NTa3Zn (Cmcm) by r2SCAN -> bulk modulus B 244 GPa
Ti2N (Cmcm) by r2SCAN -> bulk modulus B 173 GPa
PbRh3S2Tl (R-3m) by r2SCAN+rVV10 -> bulk modulus B 110 GPa
Co3F4O2 (P2_1/c) by r2SCAN+rVV10 -> bulk modulus B 148 GPa
open-framework Si (Si24) (Cmcm) by r2SCAN -> bulk modulus B 84 GPa [observed: bulk modulus 91 GPa (powder, synchrotron X-ray diffraction in a diamond anvil cell)]
KCuSn3 (I4mm) by r2SCAN -> bulk modulus B 46 GPa
Ir3Ti4W (I4/mmm) by r2SCAN -> bulk modulus B 235 GPa
GaLaTe2 (R-3m) by r2SCAN -> bulk modulus B 30 GPa